First-principles data

Formula, Space group, Case, experiment, Functional, Volume [Å³/atom]
B2 IrAl, "Pm-3m, #221", -, -, r2SCAN, 13.4
SrTaSbO6, "F-43m, #216", -, -, PBE, 13.9
AgBiO3, R-3, +3.6% uniaxial strain along [0001], unstrained AgBiO3 (R-3): volume = 14.81 Å³/atom (diffraction), PET-OMat-S (machine-learned potential), 15.7
Ti2Mn3Si, P63/mmc, -, -, PBE, 12.8
sodium metasilicate, "Cmc2_1, #36", +2% (010) biaxial strain, unstrained Na2SiO3 (Cmc21): volume = 12.58 Å³/atom (diffraction), PBEsol, 13.2
NaGe5, P-421m, +1% uniaxial strain along [110], -, LDA, 20.2
PZT 50/50, "R3m, #160", -, -, PBE, 13.9
ordered In0.5Al0.5N, "P3m1, #156", -, -, PBE, 13.2
tetragonal barium titanate, "P4mm, #99", +0.5% (100) biaxial strain, unstrained BaTiO3 (P4mm): volume = 12.86 Å³/atom (diffraction), WC, 12.8
ordered Cd0.5Hg0.5Se, "P3m1, #156", -3% (11-20) biaxial strain, -, PBE+D3, 28.7
Fe2Ni3, "P-3m1, #164", -1.5% (0001) biaxial strain, -, PET-OMat-S (machine-learned potential), 10.7
Cu3AsSe4, I-42m, -, -, PET-OMat-S (machine-learned potential), 22.1